CSi5 (space group C2/m, no. 12) | PET-OMat-S (machine-learned potential) | ΔEf: 0.25 eV/atom
Hf2Zr3N5 (space group Immm) | revPBE | ΔEf: -1.81 eV/atom
YScAl2N4 (space group I-4m2, no. 119) | LDA | ΔEf: -1.67 eV/atom
β-Li3PO4 (space group Pmn21, no. 31) | r²SCAN | ΔEf: -2.59 eV/atom; vs expt.: formation enthalpy -2096 kJ/mol (powder, 298.15 K, evaluated thermochemical data)
GaAlSb2 (space group P3m1, no. 156) | PBEsol | ΔEf: -0.10 eV/atom
Nb4ZnAg2Al6Si3 (space group Pmm2, no. 25) | PW91 (remark: doubtful: it includes the strain energy of another functional's geometry) | ΔEf: -0.27 eV/atom
In2Al8P5Sb5 (space group Cm, no. 8) | PBEsol | ΔEf: -0.25 eV/atom
ZrSnS2Se2 (space group Pm, no. 6) | PET-MAD-S 1.6 (machine-learned potential) (remark: doubtful: it includes the strain energy of another functional's geometry) | ΔEf: -1.04 eV/atom
FeB-type TiSi | PBE (remark: doubtful: it includes the strain energy of another functional's geometry) | ΔEf: -0.74 eV/atom; vs expt.: formation enthalpy -39.2 kcal/mol (orthorhombic)
NaLiTaNbO6 (space group R3) | PBE | ΔEf: -2.62 eV/atom
Cd4P6ICl (space group C2, no. 5) | revPBE | ΔEf: -0.31 eV/atom
MnCoS2 (space group P-3m1, no. 164) | PET-OMat-S (machine-learned potential) | ΔEf: -0.45 eV/atom
TiNb2Al9 (space group C2/m, no. 12) | PBE (remark: doubtful: it includes the strain energy of another functional's geometry) | ΔEf: -0.41 eV/atom
TiSnS2Se2 (space group Pm, no. 6), freestanding sheet, 1 layer | PBE+D3(BJ) | ΔEf: -0.69 eV/atom
MgZn3O4 (space group R3m, no. 160) | r²SCAN | ΔEf: -1.93 eV/atom
Fe2SSe (space group P4mm) | PET-OMat-S (machine-learned potential) (remark: doubtful: it includes the strain energy of another functional's geometry) | ΔEf: -0.41 eV/atom
InI (space group Cmcm, no. 63) | PBEsol | ΔEf: -0.59 eV/atom; vs expt.: formation enthalpy -116.3 kJ/mol (298 K)
Al8As3PSb4 (space group I-4m2) | PET-MAD-S 1.6 (machine-learned potential) | ΔEf: -0.41 eV/atom
In2Ga2PSb3 (space group R3m, no. 160) | PBEsol | ΔEf: -0.11 eV/atom
Nb8C3N3 (space group C222, no. 21) | PW91 (remark: doubtful: it includes the strain energy of another functional's geometry) | ΔEf: -0.88 eV/atom
K4Bi2O5 (space group Amm2, no. 38) | optB88-vdW | ΔEf: -1.50 eV/atom
PtSeTe (space group P3m1, no. 156), freestanding sheet, 1 layer | PBE+D3(BJ) | ΔEf: -0.17 eV/atom
Ba4Zr3PbO12 (space group Im-3m) | SevenNet-0 (machine-learned potential) | ΔEf: -2.88 eV/atom
HgIrO3 (space group Cmcm, no. 63) | r²SCAN (remark: doubtful: it includes the strain energy of another functional's geometry) | ΔEf: -0.54 eV/atom
Mg4TeSe3 (space group P-43m) | PBE | ΔEf: -1.14 eV/atom
W2Ta2S3Te3Se2 (space group P3m1, no. 156) | LDA (remark: doubtful: it includes the strain energy of another functional's geometry) | ΔEf: -0.57 eV/atom
Cs3AgO (space group P63/mmc) | PBEsol | ΔEf: -0.61 eV/atom
TiSnSe4 (space group P21/m, no. 11) | LDA (remark: doubtful: it includes the strain energy of another functional's geometry) | ΔEf: -0.69 eV/atom
K2NaNb3S9 (space group P3m1, no. 156) | LDA (remark: doubtful: it includes the strain energy of another functional's geometry) | ΔEf: -1.04 eV/atom
CsRbNa2Be2F8 (space group P3, no. 143) | PBEsol | ΔEf: -3.03 eV/atom
InGaScAl3N6 (space group Cm, no. 8) | LAK (remark: doubtful: it includes the strain energy of another functional's geometry) | ΔEf: -1.19 eV/atom
SnGeSi2O8 (space group Immm) | rSCAN | ΔEf: -2.25 eV/atom